| Compound | Space group | Case | Method | Remark | Result | observed |
|---|---|---|---|---|---|---|
| RhBi4 | C2/m | - | r2SCAN | - | electronic density of states near the Fermi level (within about 0.4 eV) 0.511 states/eV per atom | - |
| tetragonal TiW7 | No. 123 | - | HSE06 | - | electronic density of states near the Fermi level (within about 0.4 eV) 0.344 states/eV per atom | - |
| monoclinic Ag10In3SnSb2 | No. 6 | neutral In-on-Ag antisite defect (site 3 of 10), 32-atom cell, from the pure elements | r2SCAN | - | E_form 0.31 eV | - |
| monoclinic ordered Sn0.4375Ge0.5625 | No. 8 | - | PBEsol | - | electronic density of states near the Fermi level (within about 0.4 eV) 0.110 states/eV per atom | - |
| rhombohedral LiFeC2O6 | No. 148 | substitutional N impurity at the O site, 1 in 24 | r2SCAN | not the ground state | energy of substitution 4.11 eV | - |
| Zr3In | - | slab model of the (0001) surface, about 10 Å thick, with Al for the outermost In | PBEsol | - | electronic density of states near the Fermi level (within about 0.2 eV) 1.513 states/eV per atom | - |
| tetragonal MnZn3Te4 | No. 111 | substitutional Cu impurity at the Zn site (site 2 of 2), 1 in 12 | PBEsol | doubtful | total spin magnetic moment of the cell 0.408 μ_B; maximum local spin moment 4.151 μ_B | - |
| trigonal PdAuCuSn2 | No. 156 | - | N12 | - | electronic density of states near the Fermi level (within about 0.2 eV) 0.330 states/eV per atom | - |
| delta-Pd2Al3 | No. 164 | - | LDA | - | electronic density of states near the Fermi level (within about 0.4 eV) 0.239 states/eV per atom | - |
| Cd3HgS2Se2 | R3m | (11-20) surface, 8.4 Å film | HSE12 | doubtful: it includes the strain energy of another functional's geometry | E_surf 0.30 J m-2 | - |
| (11-20) rhombohedral RbCaCl3 surface | No. 161 | 11.3 Å film | PBEsol+D3 | doubtful: it includes the strain energy of another functional's geometry | E_surf 0.45 J m-2 | - |
| tetragonal PtAu5Ag4 | No. 123 | - | EAM (force field) | - | stiffness matrix element C44 48.19 GPa; ν_VRH 0.388; v_L (polycrystal) 3.409 km s⁻¹; transverse elastic wave velocity in the polycrystal 1.457 km s⁻¹; Debye temperature Θ_D from the average sound velocity 192.2 K | - |
| (001) monoclinic Pd3AuZn surface | No. 15 | 6.8 Å film | r2SCAN | - | electronic density of states near the Fermi level (within about 0.2 eV) 0.595 states/eV per atom | - |
| In5GaP4Sb2 | P3m1 | neutral In vacancy (site 5 of 5), 36-atom cell, from the pure elements | mBEEF | doubtful: it includes the strain energy of another functional's geometry | E_form 1.73 eV | - |
| (100) tetragonal CoPt2Cu surface | No. 139 | 3.8 Å film | vdW-DF-C09 | doubtful: it includes the strain energy of another functional's geometry | E_surf 2.68 J m-2 | - |
| trigonal KIrS2 | No. 164 | - | optB88-vdW | - | effective mass of electrons 0.44 m_0 | - |
| (001) monoclinic Au5Cu4Ga2 surface | No. 12 | 9.6 Å film | r2SCAN-L | - | electronic density of states near the Fermi level (within about 0.2 eV) 0.338 states/eV per atom | - |
| cubic Ti3Ga | No. 221 | - | r2SCAN | - | average volume per atom 16.1 A^3/atom | Ti3Ga (P63/mmc): volume 16.54 Å³/atom (diffraction) |
| rhombohedral Y5Zr3N8 | No. 166 | substitutional Bi impurity at the Zr site, 1 in 6 | r2SCAN | - | energy of substitution 6.37 eV | - |
| tetragonal LaIr2Zn2B | No. 123 | substitutional Y impurity at the La site, 1 in 4 | LDA | - | electronic density of states near the Fermi level (within about 0.4 eV) 0.289 states/eV per atom | - |
| orthorhombic HfTi2Ru2NiGa2Al | No. 38 | - | r2SCAN | - | crystallographic density D_x 8.579 g/cc; mean nearest-neighbour distance 2.532 Å; unit cell dimension a 3.144 Å; length of lattice vector b 12.35 Å; lattice parameter c 6.993 Å; average distance from Ti to its 13 nearest neighbors 2.854 Å | - |
| triclinic HMnCl3 | No. 2 | 2D sheet, 2 layers | LDA | not the ground state | electron affinity (EA) 4.76 eV | - |
| Au4CuSn3 | P-6m2 | - | r2SCAN+SOC | - | electronic density of states near the Fermi level (within about 0.4 eV) 0.390 states/eV per atom | - |
| CoSb2O3Br2 | - | substitutional Pb impurity at the Sb site in a sheet, 25% Pb | PBEsol+U | not the ground state; doubtful | IP 5.63 eV | - |
| LuAuSi | P-6m2 | Ge substituting for Si, 1 in 8 | PET-OMAD-S (machine-learned potential) | - | energy of substitution -0.32 eV | - |
| orthorhombic Al7SiP6As2 | No. 44 | middle pair | SCAN+rVV10 | doubtful: it includes the strain energy of another functional's geometry | energy of the pair relative to the two isolated defects 0.008 eV | - |
| monoclinic Cd5HgS3Se3 | No. 8 | - | PBEsol | - | average volume per atom 26.6 A^3/atom | - |
| orthorhombic MgNb2S4 | No. 58 | - | PBEsol | - | heat of formation -1.36 eV atom⁻¹ | - |
| CdBr2 | R-3m | sheet, 2 layers | HSE12s | - | calculated minimum direct band gap 4.459 eV; direction-averaged hole mass m_h (harmonic mean) 0.982 m_0 | - |
| rhombohedral Y3InO6 | No. 148 | - | HISS | - | calculated largest spacing between adjacent energy levels near the Fermi level 6.163 eV; calculated HOMO-LUMO gap 6.163 eV | Y1.5In0.5O3 (alloy, Ia-3): band gap 4.7 eV (film, UV-vis transmission) |
| monoclinic ordered Hf1.75Ti0.25Sn | No. 12 | - | r2SCAN | - | average distance from Ti to its 11 nearest neighbors 3.160 Å; average distance from Hf to its 11 nearest neighbors 3.116 Å | - |
| K2CaMgAs2 | P-4m2 | Si substituting for As, 1 in 8 | PBEsol+D3 | doubtful: it includes the strain energy of another functional's geometry | energy of substitution 2.71 eV | - |